First-principles data

Task: estimate the PBEsol result for trigonal CoSi2 (cobalt disilicide) (P-3m1).
Answer: volume 11.9 Å³/atom
In experiments on CoSi2 (Fm-3m), the volume is 12.87 Å³/atom (diffraction).

Task: estimate the PBEsol result for Ge2SiC (Pmm2) (at 5 GPa).
Answer: volume 15.9 Å³/atom

Q: What does PBEsol give for zinc-blende tin antimonide?
A: The volume is 38.4 Å³/atom.
As measured, SnSb (Fm-3m) has a volume of 28.79 Å³/atom (diffraction).

Q: What does r²SCAN give for rock-salt germanium monosulfide (Fm-3m)?
A: The volume is 19.6 Å³/atom.
As measured, GeS (Pnma) has a volume of 20.48 Å³/atom (diffraction).

Task: estimate the PBE result for monoclinic Co2SSb2O (Pm).
Answer: volume 16.0 Å³/atom

Task: estimate the PBE result for TaNi2 (I4/mmm) (+2.25% biaxial strain in the (100) plane).
Answer: volume 13.4 Å³/atom
In experiments on unstrained TaNi2 (I4/mmm), the volume is 13.23 Å³/atom (diffraction).

Task: estimate the PBE result for cubic cobalt iron silicide Co2FeSi (Fm-3m).
Answer: volume 11.1 Å³/atom

Q: What does PET-MAD-S 1.6+D3(BJ) (machine-learned potential) give for hexagonal ordered Ge1.5Si1.5N4 (P-6)?
A: The volume is 11.2 Å³/atom.

Task: estimate the PBE result for cubic manganese platinum nickel silicide Mn3Pt8Ni12Si6 (Fm-3m).
Answer: volume 13.5 Å³/atom

Q: What does PBE+D3(BJ) give for triclinic Bi3As5O12 (P1)?
A: The volume is 16.4 Å³/atom.

Q: What does PET-OMAD-S (machine-learned potential) give for triclinic TiGeSi2N4O2 (P1) (-1% uniaxial strain along [010])?
A: The volume is 13.4 Å³/atom.

Q: What does r²SCAN give for rhombohedral ordered AlP0.5As0.5 (R3m) (at 6 GPa)?
A: The volume is 20.4 Å³/atom.